Computed values

crystal, symmetry, case, theory, remark, result, measured
Ir4RhCu2, Immm, -, DFT (r2SCAN), -, density ρ 17.59 g cm⁻³; average nearest-neighbour interatomic distance 2.640 Å; a 2.702 Å; b-axis length 3.764 Å; c 18.54 Å; average distance from Rh to its 12 nearest neighbors 2.678 Å, -
tetragonal NiPt2(001) surface, #139, 16.5 Å film, DFT (r2SCAN), -, WF 5.50 eV, -
tetragonal Nb2W(001) surface, #139, 14.6 Å film, SG4, -, WF 3.82 eV, -
rhombohedral AlCrF6, #148, -, PBEsol+DMFT, -, highest long-lived on-site d-electron moment in the paramagnetic (PM) phase 2.945 μ_B; largest instantaneous d-electron local moment 3.026 μ_B, -
scheelite LuO4V, -, "Ti_Lu, 1 in 4", DFT (r2SCAN), -, computed widest band gap in the vicinity of the Fermi level 2.013 eV; computed occupied-unoccupied gap 0.133 eV, undoped LuO4V (I41/amd): band gap = 3.79 eV (normal-incidence reflectance maximum)
RhCu2In, I-4m2, "(100) surface, 7.8 Å film", hybrid DFT (HSE06), -, WF 4.31 eV, -
triclinic NbS2Se2Sn, #2, -, r2SCAN+D3(BJ), -, V/N 23.5 Å³ per atom, -
monoclinic C4Ge3Si6Sn, #8, -, hybrid DFT (HSE06), -, DOS within ~0.4 eV of EF 0.106 states/eV per atom, -
orthorhombic Co2Ga8Mn(110) surface, #65, 12.8 Å film, DFT (PBEsol), -, average nearest-neighbour interatomic distance 2.381 Å; z_max − z_min of the slab's atomic positions 11.52 Å; shortest interatomic contact 2.345 Å, -
orthorhombic As3Ni4PYb2, #38, -, DFT (r2SCAN), -, incompressibility 114 GPa, -
rhombohedral AsSnTe3, #160, "2D slab, 1 layer", hybrid DFT (HSE06), doubtful: it includes the strain energy of another functional's geometry, enthalpy of formation -0.05 eV/atom, -
tetragonal AuGaMg6(100) surface, #139, 9.8 Å film, DFT (r2SCAN), -, average nearest-neighbour interatomic distance 2.881 Å; z_max − z_min of the slab's atomic positions 7.885 Å; shortest interatomic contact 2.767 Å, -
Cr, Pm-3n, "Zr substituting for Cr (12-fold site), 1 in 32", DFT (r2SCAN), -, "a 4.552 Å; ⟨dNN⟩ (dopant site, 12-fold coordination) 2.655 Å; ΔV/V (per-atom volumes) 2.890 %", -
Ba2BiNbO6, C2/m, "(010) surface, 12.0 Å film", mBEEF, -, VBM depth below vacuum 5.46 eV, -
BaSr3TiCoO8, Amm2, -, DFT (r2SCAN), -, computed E_gap 0.51 eV, -
CuAgIn12Bi2, I4/mmm, -, r2SCAN+SOC, doubtful: it includes the strain energy of another functional's geometry, enthalpy of formation 0.09 eV/atom, -